{"compound": "tetragonal Al2LuLaO6", "space_group": "P4/mmm, tetragonal", "system": "at 6 GPa", "method": "PET-OMAD-S (machine-learned potential)", "volume per atom [Å3/atom]": 10}
{"compound": "InSbF6", "space_group": "C2/m", "method": "r2SCAN meta-GGA", "volume per atom [Å3/atom]": 18}
{"compound": "ZrHf2Se6", "space_group": "P-31m", "method": "r2SCAN+D3(BJ)", "volume per atom [Å3/atom]": 25}
{"compound": "monoclinic AgCuPd6Fe2", "space_group": "Cm, monoclinic", "method": "PET-OMat-S (machine-learned potential)", "volume per atom [Å3/atom]": 15}
{"compound": "tetragonal Rb2GeBr2I2", "space_group": "I4/mmm, tetragonal", "system": "+1% biaxial strain in the (001) plane", "method": "r2SCAN meta-GGA", "volume per atom [Å3/atom]": 40}
{"compound": "Pd6Au5Cd", "space_group": "P2/m", "method": "MACE-MPA-0 (machine-learned potential)", "volume per atom [Å3/atom]": 17}
{"compound": "monoclinic AlZn2Au8", "space_group": "C2/m, monoclinic", "system": "-2% biaxial strain in the (100) plane", "method": "PET-OMat-S (machine-learned potential)", "volume per atom [Å3/atom]": 17}
{"compound": "K4Ca4AsP3", "space_group": "P-1", "method": "HSE06 hybrid DFT", "volume per atom [Å3/atom]": 32}
{"compound": "trigonal Al2Ti6O", "space_group": "P-3m1, trigonal", "system": "at 3 GPa", "method": "DFT-LDA", "volume per atom [Å3/atom]": 14}
{"compound": "La2S2HF", "space_group": "Pmma", "method": "HSE06 hybrid DFT", "volume per atom [Å3/atom]": 19}
{"compound": "triclinic Li2Pt2La4In7Mg", "space_group": "P1, triclinic", "system": "-1.5% biaxial strain in the (001) plane", "method": "PET-OMAD-S (machine-learned potential)", "volume per atom [Å3/atom]": 23}
{"compound": "rhombohedral LiSmO2", "space_group": "R-3m, rhombohedral", "method": "DFT (PBEsol)", "volume per atom [Å3/atom]": 16}
{"compound": "tetragonal Ni4Ir4Fe", "space_group": "I4/mmm, tetragonal", "method": "DFT (PBEsol)", "volume per atom [Å3/atom]": 12}
{"compound": "Cu4Co8Sn3Si", "space_group": "R-3m", "system": "at 8 GPa", "method": "DFT (PBEsol)", "volume per atom [Å3/atom]": 12}
{"compound": "Mg2AsSb3", "space_group": "Cmc21", "method": "r2SCAN meta-GGA", "volume per atom [Å3/atom]": 33}
{"compound": "Ni5Cu3In4", "space_group": "P3m1", "system": "at 16 GPa", "method": "r2SCAN meta-GGA", "volume per atom [Å3/atom]": 13}
{"compound": "monoclinic WRe3Te2S2Se4", "space_group": "Pm, monoclinic", "method": "r2SCAN+rVV10", "volume per atom [Å3/atom]": 22}
{"compound": "B2 RuTi", "method": "r2SCAN meta-GGA", "volume per atom [Å3/atom]": 14, "measured": "volume 14.42 Å³/atom (diffraction)"}
{"compound": "TiTaNbMo6", "space_group": "P312", "method": "MACE-MPA-0 (machine-learned potential)", "volume per atom [Å3/atom]": 16}
{"compound": "Pt2Ag", "space_group": "I4/mmm", "method": "EAM (force field)", "volume per atom [Å3/atom]": 15}
{"compound": "tetragonal ordered V3W0.5Mo0.5", "space_group": "P4/mmm, tetragonal", "method": "DFT (PBEsol)", "volume per atom [Å3/atom]": 14}
{"compound": "B2 AlNi", "method": "DFT (PBEsol)", "volume per atom [Å3/atom]": 12, "measured": "volume 11.96 Å³/atom (diffraction)"}
{"compound": "cubic Ga12Nb", "space_group": "Im-3, cubic", "method": "PET-OMat-S (machine-learned potential)", "volume per atom [Å3/atom]": 18}
{"compound": "trigonal PtSn2VSe8", "space_group": "P-3m1, trigonal", "method": "r2SCAN+rVV10", "volume per atom [Å3/atom]": 24}